| formula | symmetry | measured | theory | remark | result |
|---|---|---|---|---|---|
| zinc-blende SiGe | F-43m | - | GFN1-xTB (tight binding) | - | arithmetic mean of the Voigt and Reuss shear moduli 39.08 GPa; VRH-averaged elastic modulus E 100.1 GPa; total energy with respect to the P6̄m2 structure -2.86 meV atom⁻¹; Poisson's ratio from the Hill-averaged bulk and shear moduli 0.281; calculated Vickers hardness (empirical relation) 5.900 GPa |
| InAlSc₂Y₂P₆ | P2/m, No. 10 | - | MACE-MPA-0 (machine-learned potential) | - | arithmetic mean of the Voigt and Reuss shear moduli 34.87 GPa; VRH-averaged elastic modulus E 92.48 GPa; Poisson's ratio from the Hill-averaged bulk and shear moduli 0.326; polycrystalline longitudinal sound velocity 5.781 km/s; isotropic aggregate VS 2.937 km/s; Debye temperature ΘD from the average sound velocity 358.8 K |
| zinc-blende BeSe | F-43m | - | MACE-MPA-0 (machine-learned potential) | - | arithmetic mean of the Voigt and Reuss shear moduli 46.85 GPa; VRH-averaged elastic modulus E 118.9 GPa; elastic stiffness c11 130.7 GPa; elastic stiffness c12 63.56 GPa; elastic stiffness c44 58.56 GPa; Poisson's ratio from the Hill-averaged bulk and shear moduli 0.269 |
| CoZnO2 | P-6m2 | - | MACE-MPA-0 (machine-learned potential) | - | arithmetic mean of the Voigt and Reuss shear moduli 38.84 GPa; VRH-averaged elastic modulus E 105.0 GPa; elastic stiffness c11 197.0 GPa; elastic stiffness c12 143.6 GPa; elastic stiffness c13 77.79 GPa; elastic stiffness c33 130.9 GPa |
| In4Al2As5Sb | P1 | - | PET-OMat-S+D3(BJ) (machine-learned potential) | - | arithmetic mean of the Voigt and Reuss shear moduli 25.79 GPa; VRH-averaged elastic modulus E 66.92 GPa; Poisson's ratio from the Hill-averaged bulk and shear moduli 0.297; calculated Vickers hardness (empirical relation) 3.894 GPa; polycrystalline longitudinal sound velocity 4.193 km/s; isotropic aggregate VS 2.252 km/s |
| face-centered cubic platinum | - | shear modulus = 61 GPa (fcc), Young's modulus = 165 GPa (fcc, 298 K, annealed), Poisson's ratio = 0.39 (fcc, 293 K), longitudinal speed of sound = 3.96 km/s (298 K), transverse speed of sound = 1.67 km/s (polycrystal, 293 K), Debye temperature = 225 K (average value) | CHGNet 0.3.0 (machine-learned potential) | - | arithmetic mean of the Voigt and Reuss shear moduli 27.42 GPa; VRH-averaged elastic modulus E 79.19 GPa; Poisson's ratio from the Hill-averaged bulk and shear moduli 0.444; polycrystalline longitudinal sound velocity 3.640 km/s; isotropic aggregate VS 1.153 km/s; Debye temperature ΘD from the average sound velocity 156.1 K |
| KMgP | P4/nmm | - | PET-OMat-S (machine-learned potential) | - | arithmetic mean of the Voigt and Reuss shear moduli 20.36 GPa; VRH-averaged elastic modulus E 49.66 GPa; elastic stiffness c11 72.04 GPa; elastic stiffness c12 8.99 GPa; elastic stiffness c13 16.64 GPa; elastic stiffness c33 41.89 GPa |
| Ni | Fm-3m | shear modulus = 76 GPa (electroformed), Young's modulus = 207 GPa (bulk), C11 = 250 GPa (rounded values), C12 = 147.3 GPa (fcc), C44 = 124 GPa (fcc, single crystal) | PET-OMat-S (machine-learned potential) | - | arithmetic mean of the Voigt and Reuss shear moduli 93.11 GPa; VRH-averaged elastic modulus E 242.9 GPa; elastic stiffness c11 283.6 GPa; elastic stiffness c12 168.2 GPa; elastic stiffness c44 128.4 GPa |
| B2 AgMg | - | C11 = 85.35 GPa (beta', single crystal, 200 K), C12 = 56.35 GPa (beta', single crystal, 300 K), C44 = 48 GPa (B2, single crystal, 298 K) | PET-MAD-S 1.6 (machine-learned potential) | - | arithmetic mean of the Voigt and Reuss shear moduli 28.71 GPa; VRH-averaged elastic modulus E 75.10 GPa; elastic stiffness c11 80.16 GPa; elastic stiffness c12 57.73 GPa; elastic stiffness c44 52.78 GPa; Poisson's ratio from the Hill-averaged bulk and shear moduli 0.308 |
| Ba2TaRuO6 | P4/mmm | - | MACE-MPA-0 (machine-learned potential) | - | arithmetic mean of the Voigt and Reuss shear moduli 71.39 GPa; VRH-averaged elastic modulus E 185.8 GPa; elastic stiffness c11 269.3 GPa; elastic stiffness c12 107.7 GPa; elastic stiffness c13 116.0 GPa; elastic stiffness c33 198.6 GPa |
| Pt2CoPdSi8 | R-3m | - | MACE-MPA-0 (machine-learned potential) | - | arithmetic mean of the Voigt and Reuss shear moduli 22.49 GPa; VRH-averaged elastic modulus E 64.18 GPa; elastic stiffness c11 164.2 GPa; elastic stiffness c12 122.5 GPa; elastic stiffness c13 139.5 GPa; elastic stiffness c33 223.5 GPa |
| In₄TeSeS₂ | P3m1, No. 156 | - | SevenNet-l3i5+D3(BJ) (machine-learned potential) | - | arithmetic mean of the Voigt and Reuss shear moduli 10.92 GPa; VRH-averaged elastic modulus E 29.27 GPa; elastic stiffness c11 58.63 GPa; elastic stiffness c12 30.47 GPa; elastic stiffness c13 18.12 GPa; elastic stiffness c33 36.43 GPa |
| NbOTe | Cmmm | - | SevenNet-0 (machine-learned potential) | - | arithmetic mean of the Voigt and Reuss shear moduli 20.99 GPa; VRH-averaged elastic modulus E 57.68 GPa |
| cubic perovskite TlGeI₃ | - | - | LDA | - | arithmetic mean of the Voigt and Reuss shear moduli 13.64 GPa; VRH-averaged elastic modulus E 34.96 GPa; elastic stiffness c11 62.53 GPa; elastic stiffness c12 8.71 GPa; elastic stiffness c44 8.34 GPa |
| iron monosilicide | Pm3̄m, No. 221 | FeSi (P213): shear modulus = 116.5 GPa (ultrasonic interferometry with synchrotron X-rays), Young's modulus = 312 GPa (polycrystal, 273 K, flexural resonance) | WC | - | arithmetic mean of the Voigt and Reuss shear moduli 123.4 GPa; VRH-averaged elastic modulus E 318.2 GPa; total energy with respect to the P213 structure 10.08 meV atom⁻¹; Poisson's ratio from the Hill-averaged bulk and shear moduli 0.289; polycrystalline longitudinal sound velocity 7.845 km/s; isotropic aggregate VS 4.274 km/s |
| In₂CS | R3̄m, No. 166 | - | PET-MAD-S 1.6 (machine-learned potential) | - | arithmetic mean of the Voigt and Reuss shear moduli 57.77 GPa; VRH-averaged elastic modulus E 146.4 GPa; elastic stiffness c11 195.6 GPa; elastic stiffness c12 56.81 GPa; elastic stiffness c13 56.84 GPa; elastic stiffness c33 208.8 GPa |
| VTiW₂S₈ | Cmm2, No. 35 | - | PET-OMAD-S (machine-learned potential) | - | arithmetic mean of the Voigt and Reuss shear moduli 45.01 GPa; VRH-averaged elastic modulus E 119.7 GPa; Poisson's ratio from the Hill-averaged bulk and shear moduli 0.329; polycrystalline longitudinal sound velocity 5.617 km/s; isotropic aggregate VS 2.834 km/s; Debye temperature ΘD from the average sound velocity 362.0 K |
| iron diarsenide | Pnnm, No. 58 | - | GGA-PBEsol | - | arithmetic mean of the Voigt and Reuss shear moduli 123.1 GPa; VRH-averaged elastic modulus E 293.8 GPa |
| bismuth oxyselenide | I4/mmm, No. 139 | Young's modulus = 59.9 GPa | AM05 | - | arithmetic mean of the Voigt and Reuss shear moduli 35.45 GPa; VRH-averaged elastic modulus E 93.23 GPa; elastic stiffness c11 159.2 GPa; elastic stiffness c12 73.75 GPa; elastic stiffness c13 45.66 GPa |
| YScInN3 | P3m1 | - | SevenNet-l3i5 (machine-learned potential) | - | arithmetic mean of the Voigt and Reuss shear moduli 88.59 GPa; VRH-averaged elastic modulus E 228.3 GPa; elastic stiffness c11 319.6 GPa; elastic stiffness c12 128.9 GPa; elastic stiffness c13 106.4 GPa; elastic stiffness c33 300.4 GPa |
| Pb2HfTiO6 | Imm2 | - | MACE-MPA-0 (machine-learned potential) | - | arithmetic mean of the Voigt and Reuss shear moduli 49.92 GPa; VRH-averaged elastic modulus E 131.0 GPa; Poisson's ratio from the Hill-averaged bulk and shear moduli 0.312; polycrystalline longitudinal sound velocity 4.535 km/s; isotropic aggregate VS 2.371 km/s; Debye temperature ΘD from the average sound velocity 329.4 K |
| In₃P₂Sb | C222₁, No. 20 | - | PET-OMAD-S (machine-learned potential) | - | arithmetic mean of the Voigt and Reuss shear moduli 25.56 GPa; VRH-averaged elastic modulus E 66.32 GPa; max. Γ phonon freq. (computed cell) 313.1 cm⁻¹; ΔE relative to the I4̄m2 configuration -6.758 meV atom⁻¹ |
| NiPtFe₂ | I4/mmm, No. 139 | - | MACE-MPA-0 (machine-learned potential) | - | arithmetic mean of the Voigt and Reuss shear moduli 78.00 GPa; VRH-averaged elastic modulus E 205.3 GPa; elastic stiffness c11 239.1 GPa; elastic stiffness c12 153.4 GPa; elastic stiffness c13 155.1 GPa; elastic stiffness c33 274.7 GPa |
| Al₂Sn | Immm, No. 71 | - | PET-MAD-S 1.6 (machine-learned potential) | - | arithmetic mean of the Voigt and Reuss shear moduli 11.85 GPa; VRH-averaged elastic modulus E 33.47 GPa; Poisson's ratio from the Hill-averaged bulk and shear moduli 0.412; polycrystalline longitudinal sound velocity 4.038 km/s; isotropic aggregate VS 1.565 km/s; Debye temperature ΘD from the average sound velocity 195.4 K |
| wurtzite cadmium sulphide | P6₃mc, No. 186 | shear modulus = 15 GPa (hexagonal, 293 K, polycrystal average from single-crystal data), Young's modulus = 42 GPa (hexagonal, polycrystal, 293 K), C11 = 84.31 GPa (B4 (α-ZnS type), 300 K), C12 = 52.08 GPa (B4 (α-ZnS type), 300 K), C13 = 46.2 GPa (hexagonal, single crystal, constant electric field) | r²SCAN | - | arithmetic mean of the Voigt and Reuss shear moduli 17.00 GPa; VRH-averaged elastic modulus E 46.63 GPa; elastic stiffness c11 84.50 GPa; elastic stiffness c12 51.91 GPa; elastic stiffness c13 44.57 GPa |
| CuScGaO4 | R3m | - | SevenNet-l3i5 (machine-learned potential) | - | arithmetic mean of the Voigt and Reuss shear moduli 44.12 GPa; VRH-averaged elastic modulus E 121.5 GPa; elastic stiffness c11 237.9 GPa; elastic stiffness c12 137.1 GPa; elastic stiffness c13 132.8 GPa; elastic stiffness c33 205.7 GPa |
| Cd3SnTe4 | I4/mmm | - | PET-OMAD-S (machine-learned potential) | - | arithmetic mean of the Voigt and Reuss shear moduli 23.31 GPa; VRH-averaged elastic modulus E 60.45 GPa; max. Γ phonon freq. (computed cell) 126.0 cm⁻¹; ΔE relative to the P4/mmm configuration -5.491 meV atom⁻¹; Poisson's ratio from the Hill-averaged bulk and shear moduli 0.296; polycrystalline longitudinal sound velocity 3.340 km/s |
| wurtzite indium(III) arsenide | P6₃mc, No. 186 | InAs (F-43m): shear modulus = 28 GPa, Young's modulus = 74 GPa | LDA | doubtful | arithmetic mean of the Voigt and Reuss shear moduli 26.47 GPa; VRH-averaged elastic modulus E 69.40 GPa; elastic stiffness c11 98.56 GPa; elastic stiffness c12 49.29 GPa; elastic stiffness c13 33.95 GPa; elastic stiffness c33 119.4 GPa |
| diamond (carbon) | - | shear modulus = 533 GPa (diamond, polycrystal, 298 K), Young's modulus = 1100 GPa (diamond, bulk), C11 = 1076 GPa (diamond, single crystal, 293 K, ultrasonic), C12 = 125 GPa (diamond, 300 K), C44 = 574 GPa (diamond, single crystal, 300 K, inelastic X-ray scattering), Poisson's ratio = 0.07 (diamond, indenter) | GFN1-xTB (tight binding) | - | arithmetic mean of the Voigt and Reuss shear moduli 508.3 GPa; VRH-averaged elastic modulus E 1156 GPa; elastic stiffness c11 1068 GPa; elastic stiffness c12 261.2 GPa; elastic stiffness c44 593.2 GPa; Poisson's ratio from the Hill-averaged bulk and shear moduli 0.137 |
| TiWGe2Si2 | C2 | - | MACE-MPA-0 (machine-learned potential) | - | arithmetic mean of the Voigt and Reuss shear moduli 116.3 GPa; VRH-averaged elastic modulus E 285.6 GPa; Poisson's ratio from the Hill-averaged bulk and shear moduli 0.228; polycrystalline longitudinal sound velocity 6.337 km/s; isotropic aggregate VS 3.763 km/s; Debye temperature ΘD from the average sound velocity 507.7 K |
| Al₆P₅As | P3m1, No. 156 | - | PET-OMat-S (machine-learned potential) | - | arithmetic mean of the Voigt and Reuss shear moduli 45.14 GPa; VRH-averaged elastic modulus E 113.7 GPa; elastic stiffness c11 144.6 GPa; elastic stiffness c12 54.77 GPa; elastic stiffness c13 36.72 GPa; elastic stiffness c33 163.4 GPa |
| TiSn4S8Se2 | P3m1 | - | PET-MAD-S 1.6+D3(BJ) (machine-learned potential) | - | arithmetic mean of the Voigt and Reuss shear moduli 22.40 GPa; VRH-averaged elastic modulus E 56.23 GPa; elastic stiffness c11 127.3 GPa; elastic stiffness c12 39.40 GPa; elastic stiffness c13 12.53 GPa; elastic stiffness c33 35.55 GPa |